{"formula": "D019 Fe3Sn", "case": "(0001)-plane biaxial strain: +1.2%", "xc": "PBEsol", "remark": "without LO-TO splitting", "highest zone-center phonon frequency [cm-1]": 258}
{"formula": "Sn5Se3Te2", "sg": "Immm", "case": "on the lattice of Pb5Se3Te2", "xc": "PET-OMat-S (machine-learned potential)", "remark": "without LO-TO splitting", "highest zone-center phonon frequency [cm-1]": 133}
{"formula": "V6WO12", "sg": "R-3", "case": "at the lattice parameters of In6WO12", "xc": "r2SCAN", "remark": "without LO-TO splitting", "highest zone-center phonon frequency [cm-1]": 686}
{"formula": "Ti2Hf2CN3", "sg": "Imm2", "xc": "PBEsol", "remark": "without LO-TO splitting", "highest zone-center phonon frequency [cm-1]": 678}
{"formula": "L10 manganese aluminum", "case": "under uniaxial strain of +0.5% in the [100] direction", "xc": "HISS", "remark": "doubtful; without LO-TO splitting", "highest zone-center phonon frequency [cm-1]": 269}
{"formula": "indium phosphate", "sg": "I41/amd", "xc": "PBEsol", "remark": "without LO-TO splitting", "highest zone-center phonon frequency [cm-1]": 1027}
{"formula": "SnPbGe3Si3", "sg": "Pm", "case": "(001)-plane biaxial strain: +1%", "xc": "r2SCAN", "remark": "without LO-TO splitting", "highest zone-center phonon frequency [cm-1]": 386}
{"formula": "Sc2YAlO6", "sg": "R-3", "xc": "r2SCAN", "remark": "without LO-TO splitting", "highest zone-center phonon frequency [cm-1]": 664}
{"formula": "Sn2GeSi9", "sg": "P3m1", "xc": "r2SCAN", "remark": "without LO-TO splitting", "highest zone-center phonon frequency [cm-1]": 480}
{"formula": "HfTiMoAu", "sg": "P4mm", "xc": "HSE06", "remark": "without LO-TO splitting", "highest zone-center phonon frequency [cm-1]": 289}
{"formula": "ordered AlP0.75As0.25", "sg": "I-42m", "case": "under uniaxial strain of +2.4% in the [001] direction", "xc": "r2SCAN", "remark": "without LO-TO splitting", "highest zone-center phonon frequency [cm-1]": 430}
{"formula": "VZrTaO6", "sg": "P42nm", "xc": "PET-OMat-S (machine-learned potential)", "remark": "without LO-TO splitting", "highest zone-center phonon frequency [cm-1]": 794}
{"formula": "HfFeIrZn", "sg": "F-43m", "xc": "PBEsol", "remark": "without LO-TO splitting", "highest zone-center phonon frequency [cm-1]": 202}
{"formula": "La4Mg3Ga", "sg": "R-3m", "case": "+3% axial strain along [1-100] at fixed cross-section", "xc": "PBEsol", "remark": "without LO-TO splitting", "highest zone-center phonon frequency [cm-1]": 204}
{"formula": "NaTlTe2", "sg": "P-4m2", "xc": "PBEsol", "remark": "without LO-TO splitting", "highest zone-center phonon frequency [cm-1]": 167}
{"formula": "In2Te3", "sg": "P21/m", "case": "on the lattice of Sc2Te3", "xc": "r2SCAN", "remark": "without LO-TO splitting", "highest zone-center phonon frequency [cm-1]": 171}
{"formula": "BaCuGaSn2", "sg": "I4mm", "xc": "PET-OMat-S (machine-learned potential)", "remark": "without LO-TO splitting", "highest zone-center phonon frequency [cm-1]": 172}
{"formula": "2H-tungsten diselenide", "case": "applied [11-20]–[0001] shear of +1.5%", "xc": "PET-OMAD-S+D3(BJ) (machine-learned potential)", "remark": "without LO-TO splitting", "highest zone-center phonon frequency [cm-1]": 313, "experiment": "unstrained WSe2 (P63/mmc): highest zone-centre phonon 310 cm⁻¹ (resonant Raman scattering)"}
{"formula": "stannite-type CuMn2InSe4", "xc": "B3LYP", "remark": "without LO-TO splitting", "highest zone-center phonon frequency [cm-1]": 207}
{"formula": "MgCdZnS3", "sg": "P63mc", "xc": "PET-OMAD-S (machine-learned potential)", "remark": "without LO-TO splitting", "highest zone-center phonon frequency [cm-1]": 394}
{"formula": "hcp argon", "case": "under 4 GPa", "xc": "HSE06+D3", "remark": "without LO-TO splitting", "highest zone-center phonon frequency [cm-1]": 152}
{"formula": "LiAuSi2", "sg": "P-6m2", "xc": "r2SCAN", "remark": "without LO-TO splitting", "highest zone-center phonon frequency [cm-1]": 719}
{"formula": "SrRhZn", "sg": "P-6m2", "xc": "HSEsol", "remark": "without LO-TO splitting", "highest zone-center phonon frequency [cm-1]": 229}
{"formula": "TaNi2Sn", "sg": "Fm-3m", "xc": "HSE06", "remark": "without LO-TO splitting", "highest zone-center phonon frequency [cm-1]": 186}
{"formula": "KGeO6I", "sg": "P312", "xc": "MACE-MPA-0 (machine-learned potential)", "remark": "without LO-TO splitting", "highest zone-center phonon frequency [cm-1]": 656}
{"formula": "V5Cr", "sg": "P4/mmm", "xc": "HISS", "remark": "without LO-TO splitting", "highest zone-center phonon frequency [cm-1]": 296}
{"formula": "ordered CaIn0.5Ga0.5N", "sg": "P4mm", "case": "under 9 GPa", "xc": "HSE06", "remark": "without LO-TO splitting", "highest zone-center phonon frequency [cm-1]": 760}
{"formula": "La2Rh2Ag", "sg": "P2/m", "xc": "r2SCAN", "remark": "without LO-TO splitting", "highest zone-center phonon frequency [cm-1]": 163}
{"formula": "Ba5Sb2OTe", "sg": "P4/mmm", "case": "at the lattice parameters of Ba5Sb2OSe", "xc": "r2SCAN", "remark": "without LO-TO splitting", "highest zone-center phonon frequency [cm-1]": 240}
{"formula": "W2RhCuAl8", "sg": "P312", "xc": "MACE-MPA-0 (machine-learned potential)", "remark": "without LO-TO splitting", "highest zone-center phonon frequency [cm-1]": 328}
{"formula": "PtNi", "sg": "R-3m", "case": "(11-20)-plane biaxial strain: +0.5%", "xc": "PBEsol", "remark": "without LO-TO splitting", "highest zone-center phonon frequency [cm-1]": 255}
{"formula": "IrPt2Cu", "sg": "Pmmm", "xc": "vdW-DF-cx", "remark": "without LO-TO splitting", "highest zone-center phonon frequency [cm-1]": 200}